When La2PbSnO6 (R-3) is calculated with PBE+U, the elastic constant C13 is 37.21 GPa, the elastic constant C33 is 114.7 GPa, the elastic constant C44 is 32.84 GPa, the Poisson's ratio (Hill average) is 0.296, the longitudinal speed of sound in a polycrystal is 4.446 km/s and the transverse speed of sound in a polycrystal is 2.393 km/s.

We ran GGA-PBE on AlCu2Ta (P4mm) and found that its elastic constant C13 is 130.2 GPa, its elastic constant C33 is 164.5 GPa, its elastic constant C44 is 110.5 GPa, its Poisson's ratio (Hill average) is 0.310, its longitudinal speed of sound in a polycrystal is 4.918 km/s and its transverse speed of sound in a polycrystal is 2.580 km/s.

When GaInCs2Se4 (I-42m) is calculated with GGA-PBEsol, the elastic constant C13 is 7.83 GPa, the elastic constant C33 is 82.45 GPa, the elastic constant C44 is 9.50 GPa, the Poisson's ratio (Hill average) is 0.278, the longitudinal speed of sound in a polycrystal is 2.721 km/s and the transverse speed of sound in a polycrystal is 1.510 km/s.

We ran r²SCAN on TaHfB2 (P4/mmm) (fixed HfTaC2 cell) and found that its elastic constant C13 is 124.9 GPa, its elastic constant C33 is 707.3 GPa, its elastic constant C44 is 124.1 GPa, its Poisson's ratio (Hill average) is 0.270, its longitudinal speed of sound in a polycrystal is 6.344 km/s and its transverse speed of sound in a polycrystal is 3.560 km/s.

When Ga2MoO6 (P42/mnm) is calculated with r²SCAN, the elastic constant C13 is 152.3 GPa, the elastic constant C33 is 452.3 GPa, the elastic constant C44 is 102.0 GPa, the Poisson's ratio (Hill average) is 0.296, the longitudinal speed of sound in a polycrystal is 7.779 km/s and the transverse speed of sound in a polycrystal is 4.186 km/s.

When Ag2Y (P6/mmm) is calculated with GGA-PBEsol, the elastic constant C13 is 49.95 GPa, the elastic constant C33 is 77.96 GPa, the elastic constant C44 is 24.28 GPa, the Poisson's ratio (Hill average) is 0.361, the longitudinal speed of sound in a polycrystal is 3.668 km/s and the transverse speed of sound in a polycrystal is 1.711 km/s.

We ran GGA-PBEsol on Cd6S5Se (P3m1) and found that its elastic constant C13 is 43.58 GPa, its elastic constant C33 is 92.68 GPa, its elastic constant C44 is 14.53 GPa, its Poisson's ratio (Hill average) is 0.370, its longitudinal speed of sound in a polycrystal is 4.044 km/s and its transverse speed of sound in a polycrystal is 1.835 km/s.

Experimentally, Te (P3121) has a C13 of 25 GPa (single crystal, 295 K, sound velocity), a C33 of 70.8 GPa (single crystal), a C44 of 31.3 GPa (single crystal, 295 K, sound velocity), a Poisson's ratio of 0.33 (hexagonal), a longitudinal speed of sound of 2610 m/s and a transverse speed of sound of 1.41 km/s (polycrystal, 98% dense, ultrasonic pulse-echo). When trigonal Te (P3121) is calculated with r²SCAN, the elastic constant C13 is 17.09 GPa, the elastic constant C33 is 61.47 GPa, the elastic constant C44 is 24.38 GPa, the Poisson's ratio (Hill average) is 0.217, the longitudinal speed of sound in a polycrystal is 2.329 km/s and the transverse speed of sound in a polycrystal is 1.400 km/s.